Computed values

TiPtSi2, (010) film, about 11 Å thick (on the ordered crystal's own axes) by PBE → work function 3.9 eV
GeSb$_{2}$Se$_{2}$Te$_{2}$ (R3m, no. 160) by PBE → theoretical smallest direct gap 0.370 eV
Hf, (10-10) film, about 11 Å thick, with Sc for the outermost Hf by PBEsol → work function 2.6 eV
Sb2SSeTe (R3m, #160), two-dimensional (2D) nanosheet, 3 layers thick by PBE+D3(BJ) → theoretical smallest direct gap 0.233 eV
PbSnSe2 (R-3m), neutral Pb-on-Sn antisite, 28-atom cell by PBEsol → theoretical gap between filled and empty levels 0.060 eV
BaZnPF (P4/nmm), neutral Li interstitial, 32-atom cell by PBE → largest shift of a host atom 0.452 Å
LiAg3I4 (P-43m) by PET-OMAD-S (machine-learned potential) → volume 33 Å³/atom
AgHF$_{2}$ (R$\bar{3}$m, no. 166), v$_{\mathrm{Ag}}$[0] center, 52-site supercell by PBE → mean outward shift of the defect site's first shell of neighbours 0.366 Å, largest shift of a host atom 0.384 Å
TiSiC$_{2}$ (P3m1, no. 156), (11$\bar{2}$0) facet, 6.5 Å thick layer by HSEsol → electron affinity 3.1 eV
Ta$_{2}$Nb$_{2}$C$_{3}$ (R3m, no. 160), (11$\bar{2}$0) facet, 4.7 Å thick layer by PBEsol → density of states within about 0.2 eV of the Fermi level 0.634 states/eV per atom
AlBN2 (R3m), neutral N vacancy (next to 1 B), 28-atom cell, from the pure elements by PET-OMat-S (machine-learned potential) → formation energy 3.4 eV
WTe2, neutral Te-on-W antisite in a sheet, 36-atom cell by PBE → electron affinity 4.4 eV
W$_{2}$MoTe$_{3}$SSe$_{2}$, two-dimensional crystal by PET-MAD-S 1.6+D3(BJ) (machine-learned potential) → energy of mixing from W2MoS4Se2 and W2MoTe4Se2 as such sheets 22.18 meV/atom
beta-Si$_{3}$N$_{4}$, Ge$_{\mathrm{Si}}$ center, 1/12 substitution by PBE → lattice constant a 7.703 Å, lattice constant c 2.940 Å, mean distance from the doped site to its 4 nearest neighbours 1.833 Å, change in volume per atom 1.447 %
Li$_{4}$MgHg$_{2}$Ge (R3m, no. 160), (11$\bar{2}$0) facet, 9.1 Å thick layer by r2SCAN+SOC → work function 3.6 eV
Re$_{2}$Ni$_{4}$GaAl (C2/m, no. 12), (100) facet, 10.6 Å thick layer by LDA → work function 4.7 eV
Zn$_{3}$S$_{2}$Se (P2$_{1}$, no. 4) by revTPSS → theoretical widest gap near the Fermi level 1.977 eV, theoretical gap between filled and empty levels 1.977 eV
Nb$_{2}$TiMoN$_{4}$ (P$\bar{3}$m1, no. 164), Mn$_{\mathrm{Ti}}$ center, 1/4 substitution by PBE (remark: doubtful) → substitution energy 2.0 eV
NiCuAl$_{2}$ (P4/mmm, no. 123) by PBE → volume 13 Å³/atom
TaMo (Cmmm, no. 65), (010) facet, 9.3 Å thick layer by PBEsol → density of states within about 0.2 eV of the Fermi level 0.812 states/eV per atom
Pt$_{3}$Ge (C2/m, no. 12), (010) facet, 11.7 Å thick layer by PBEsol → surface energy 2.1 J/m2
PdAuSn8 (C222), (010) surface, 11.5 Å film by PBEsol → mean distance to the nearest neighbour 2.770 Å, distance between the film's outermost nuclei 8.533 Å, shortest distance between two atoms 2.730 Å
Pb$_{6}$S$_{5}$Se (C2/m, no. 12) by r2SCAN (remark: doubtful) → hole mass (harmonic mean over directions) 0.128 m_e
AlN (Fm$\bar{3}$m, no. 225), Se$_{\mathrm{N}}$ center, 1/16 substitution by RPBE → theoretical widest gap near the Fermi level 3.070 eV, theoretical gap between filled and empty levels 0.000 eV; vs measured: undoped AlN (hexagonal, P63mc): band gap = 6.28 eV (0 K)
BaMn$_{2}$P$_{2}$ (I4/mmm, no. 139), (101) facet, 3.6 Å thick layer by PBEsol → surface energy 1.4 J/m2
Nb$_{4}$V$_{2}$C$_{3}$N$_{3}$ (C2/m, no. 12) by PBEsol → lattice constant a 10.12 Å, lattice constant b 3.075 Å, lattice constant c 8.660 Å, density 7.538 g/cm³, mean distance to the nearest neighbour 2.104 Å, β of the conventional cell 115.6 °
bct Si (I4/mmm, no. 139) by GFN1-xTB (tight binding) → volume 23 Å³/atom; vs measured: Si (Fd-3m): volume = 20.02 Å³/atom (298 K, diffraction)
PdNiGe (Pmn21), neutral Ge-on-Pd antisite (site 1 of 2), 24-atom cell by PBEsol → mean outward shift of the defect site's first shell of neighbours 0.004 Å, largest shift of a host atom 0.208 Å
Mg4AsCl5 (P-62m) by r2SCAN → lattice constant a 7.465 Å, lattice constant c 5.146 Å, density 2.336 g/cm³, mean distance to the nearest neighbour 2.518 Å, mean distance from Cl to its 3 nearest neighbours 2.533 Å
ZrTiSe$_{4}$ (P2/m, no. 10) by PBE+D3(BJ) → lattice constant a 5.930 Å, lattice constant b 3.613 Å, lattice constant c 6.265 Å, density 5.629 g/cm³, mean distance to the nearest neighbour 2.585 Å, β of the conventional cell 90.07 °
Zn$_{2}$HgSeTe$_{2}$ (P3m1, no. 156), v$_{\mathrm{Zn}}$[0] center (next to 3 Se and 1 Te), 24-atom host supercell, chemical potentials taken from the elemental phases by PBE+D3 (remark: doubtful: it includes the strain energy of another functional's geometry) → formation energy 1.8 eV
CsRb$_{5}$O$_{6}$ (Imm2, no. 44) by PBE+D3(BJ) → hole mass (harmonic mean over directions) 2.536 m_e, shear modulus (Hill average) 9.55 GPa, Young's modulus (Hill average) 25.59 GPa, highest zone-centre vibration of the computed cell 803.6 cm⁻¹, energy of mixing from CsO and RbO in the Immm structure 4.323 meV/atom, Poisson's ratio (Hill average) 0.339